DFT results

triclinic In$_{4}$Hf$_{2}$SiO$_{12}$ in P1
functional: DFT (LDA)
theoretical lowest direct bandgap: 2.380 eV

hexagonal SrNiO$_{3}$
functional: r²SCAN+rVV10
electron effective mass m*: 1.33 m₀

monoclinic Ga$_{5}$Sb$_{3}$As$_{2}$ in C2
functional: DFT-HSE06
theoretical band gap: 0.9 eV

trigonal Hf$_{2}$Pt$_{3}$S$_{5}$Se$_{5}$ in P3m1
functional: r²SCAN+D3(BJ)
enthalpy of formation: -1.0 eV atom⁻¹

monoclinic CoNiCu$_{4}$Al$_{4}$ in Cm, +0.5% uniaxial strain along [001]
functional: DFT-r2SCAN
lattice parameter a: 11.59 Å
unit-cell parameter b: 4.006 Å
unit-cell parameter c: 6.702 Å
mass density: 6.140 g/cm^3
mean nearest-neighbour distance: 2.403 Å
shortest Co–neighbor distance in the first coordination shell: 2.414 Å

cubic Ba$_{2}$SrScO$_{6}$ in Fm$\bar{3}$m
functional: OFR2
cell volume per atom: 17 Å³ per atom

orthorhombic ZrNbSiGe in Pmmm
functional: DFT-PBEsol
cell volume per atom: 17 Å³ per atom

monoclinic C$_{4}$H$_{6}$ in C2/m
functional: DFT (LDA)
remark: doubtful
m$_{h}$* (harmonic average over directions): 1.101 m₀

Ruddlesden-Popper Ba$_{2}$ZrO$_{4}$, +4.5% shear strain between [001] and [100]
functional: PBEsol+SOC
remark: doubtful
m$_{h}$* (harmonic average over directions): 1.565 m₀

rhombohedral InGa$_{3}$Al$_{4}$Sb$_{8}$ in R3m
functional: DFT-PBEsol
cell volume per atom: 30 Å³ per atom

gamma-TeO$_{2}$ in P2$_{1}$2$_{1}$2$_{1}$, +4.5% shear strain between [010] and [100]
functional: DFT (LDA)
m$_{h}$* (harmonic average over directions): 3.624 m₀

trigonal Rb$_{2}$KNb$_{3}$O$_{9}$ in P3m1, at 12 GPa
functional: DFT-r2SCAN
cell volume per atom: 12 Å³ per atom

tetragonal CsZnBi in P4/nmm
functional: DFT (LDA)
compression modulus: 21 GPa

ZnSiP2 in Pna21, +1.5% uniaxial strain along [100], other dimensions held
functional: DFT-HSE06
mean nearest-neighbour distance: 2.281 Å
shortest Si–neighbor distance in the first coordination shell: 2.241 Å
longest Si bond length in the first coordination shell: 2.270 Å

monoclinic In$_{3}$Ga$_{4}$AlN$_{8}$ in Pm
functional: DFT-HSE06
theoretical band gap: 1.9 eV

tetragonal Mg$_{2}$Co$_{2}$Si in P4/mbm
functional: DFT-PBEsol
single-crystal elastic constant C33: 187.6 GPa
single-crystal elastic constant C44: 56.83 GPa
ν (Hill average): 0.282
longitudinal sound speed in the polycrystalline material: 6.598 km/s
v$_{t}$ (polycrystal): 3.634 km/s
elastic Debye temperature θ$_{D}$: 501.3 K

tetragonal Ni$_{2}$CuGa in P4/mmm
functional: WC
N(E) within ~0.2 eV of E$_{F}$: 0.292 states/eV per atom

CoAlF6 in No. 148
functional: DFT-r2SCAN
net spin moment: 0.5 μB per atom

C32H16O6 in P21/c
functional: r²SCAN+D3(BJ)
theoretical lowest direct bandgap: 0.895 eV

tetragonal Cd$_{5}$Al$_{2}$ in I4/mmm, at 2.5 GPa
functional: DFT-r2SCAN
theoretical band gap: 0.0 eV

chalcopyrite ZnGeP$_{2}$ in I$\bar{4}$2d, +2% uniaxial strain along [110]
functional: DFT-HSE06
theoretical lowest direct bandgap: 1.919 eV
strain-induced change in total energy: 3.301 meV per atom
longitudinal stress in uniaxial tension (+) or compression (−): 2.609 GPa
experimental value: unstrained ZnGeP2 (chalcopyrite, I-42d): smallest direct gap = 2.37 eV (298 K)

monoclinic H$_{4}$CuO$_{2}$F$_{2}$ in C2/m
functional: rev-vdW-DF2
maximum local spin moment: 0.701 Bohr magnetons
median energy of optical transitions: 10.86 eV
experimental value: ordered moment = 0.8 μB (for Cu, neutron diffraction)

tetragonal CrFe$_{5}$Al$_{2}$ in I4/mmm, +2.4% uniaxial strain along [001]
functional: DFT (LDA)
net spin moment: 0.4 μB per atom

orthorhombic LaTaO$_{4}$ in Pbca
functional: PET-OMAD-S (machine-learned potential)
remark: doubtful
cell volume per atom: 14 Å³ per atom
experimental value: volume = 13.66 Å³/atom (diffraction)